formula	symmetry	system	experiment	theory	result
stishovite (SiO2)	P42/mnm	-	shear modulus = 220 GPa (stishovite), Young's modulus = 531 GPa (ultrasonic sound velocities), C11 = 453 GPa (stishovite (rutile structure), 298 K), C12 = 207 GPa (stishovite, Brillouin scattering), C13 = 204 GPa (stishovite, Brillouin scattering), C33 = 762 GPa (single crystal, Brillouin scattering)	rigid-ion Morse (force field)	shear modulus (Hill average) 144.5 GPa; Young's modulus (Hill average) 373.1 GPa; elastic constant C11 458.1 GPa; elastic constant C12 127.2 GPa; elastic constant C13 247.6 GPa; elastic constant C33 601.7 GPa
O6 Ru1 Sn1 Sr2	I4/m	at 5 GPa	-	SevenNet-0 (machine-learned potential)	volume 12.9 Å³ per atom